DFT results

compound, symmetry, functional, result, experiment
CaNi4Cu8, I4/mmm, r²SCAN, plasma frequency ωp 4.31 eV; root-mean-square Fermi velocity 4.16 ×10⁵ m/s; bulk resistivity × electron mean free path 11.8 ×10⁻¹⁶ Ω m²; lowest free-carrier plasma energy 4.22 eV; maximum plasma frequency 4.49 eV; figure of merit ρλ along the optimal transport axis 10.6 ×10⁻¹⁶ Ω m², -
La2YIn, P4/mmm, r²SCAN, plasma frequency ωp 3.15 eV; root-mean-square Fermi velocity 3.50 ×10⁵ m/s; bulk resistivity × electron mean free path 18.2 ×10⁻¹⁶ Ω m²; lowest free-carrier plasma energy 2.98 eV; maximum plasma frequency 3.23 eV; figure of merit ρλ along the optimal transport axis 18.0 ×10⁻¹⁶ Ω m², -
Sr3Ni2Cu2As4, P-3m1, r²SCAN, plasma frequency ωp 2.89 eV; root-mean-square Fermi velocity 4.36 ×10⁵ m/s; bulk resistivity × electron mean free path 27.5 ×10⁻¹⁶ Ω m²; lowest free-carrier plasma energy 0.20 eV; maximum plasma frequency 3.54 eV; figure of merit ρλ along the optimal transport axis 18.4 ×10⁻¹⁶ Ω m², -
Sr2NiRhGa4, Amm2, r²SCAN, plasma frequency ωp 4.08 eV; root-mean-square Fermi velocity 5.39 ×10⁵ m/s; bulk resistivity × electron mean free path 16.9 ×10⁻¹⁶ Ω m²; lowest free-carrier plasma energy 3.15 eV; maximum plasma frequency 4.89 eV; figure of merit ρλ along the optimal transport axis 12.1 ×10⁻¹⁶ Ω m², -
Rh5Si3, Pbam, r²SCAN, plasma frequency ωp 2.74 eV; root-mean-square Fermi velocity 2.70 ×10⁵ m/s; bulk resistivity × electron mean free path 19.4 ×10⁻¹⁶ Ω m²; lowest free-carrier plasma energy 2.11 eV; maximum plasma frequency 3.02 eV; figure of merit ρλ along the optimal transport axis 16.4 ×10⁻¹⁶ Ω m², -
LaPd2P2, P4/nmm, r²SCAN, plasma frequency ωp 3.82 eV; root-mean-square Fermi velocity 5.92 ×10⁵ m/s; bulk resistivity × electron mean free path 20.6 ×10⁻¹⁶ Ω m²; lowest free-carrier plasma energy 2.52 eV; maximum plasma frequency 4.32 eV; figure of merit ρλ along the optimal transport axis 15.9 ×10⁻¹⁶ Ω m², -
CaRuIrB2, I-4m2, r²SCAN, plasma frequency ωp 3.95 eV; root-mean-square Fermi velocity 5.64 ×10⁵ m/s; bulk resistivity × electron mean free path 18.2 ×10⁻¹⁶ Ω m²; lowest free-carrier plasma energy 2.71 eV; maximum plasma frequency 4.44 eV; figure of merit ρλ along the optimal transport axis 14.3 ×10⁻¹⁶ Ω m², -
ScPSe, P4/nmm, r²SCAN, plasma frequency ωp 4.53 eV; root-mean-square Fermi velocity 6.35 ×10⁵ m/s; bulk resistivity × electron mean free path 21.6 ×10⁻¹⁶ Ω m²; lowest free-carrier plasma energy 1.24 eV; maximum plasma frequency 5.48 eV; figure of merit ρλ along the optimal transport axis 15.5 ×10⁻¹⁶ Ω m², -
Ti, R-3m, r²SCAN, plasma frequency ωp 3.95 eV; root-mean-square Fermi velocity 3.18 ×10⁵ m/s; bulk resistivity × electron mean free path 10.5 ×10⁻¹⁶ Ω m²; lowest free-carrier plasma energy 3.52 eV; maximum plasma frequency 4.15 eV; figure of merit ρλ along the optimal transport axis 9.79 ×10⁻¹⁶ Ω m², Ti (P63/mmc): plasma energy 2.52 eV (Drude fit by eye to infrared optical constants)
TiTa2W, Fm-3m, r²SCAN, plasma frequency ωp 5.66 eV; root-mean-square Fermi velocity 4.40 ×10⁵ m/s; bulk resistivity × electron mean free path 7.47 ×10⁻¹⁶ Ω m², -
Y3MgO, Pm-3m, r²SCAN, plasma frequency ωp 3.00 eV; root-mean-square Fermi velocity 4.19 ×10⁵ m/s; bulk resistivity × electron mean free path 23.2 ×10⁻¹⁶ Ω m², -
MnRh3H4, Pm-3m, r²SCAN, plasma frequency ωp 4.43 eV; root-mean-square Fermi velocity 4.95 ×10⁵ m/s; bulk resistivity × electron mean free path 13.9 ×10⁻¹⁶ Ω m²; spin polarization of the current 20 %, -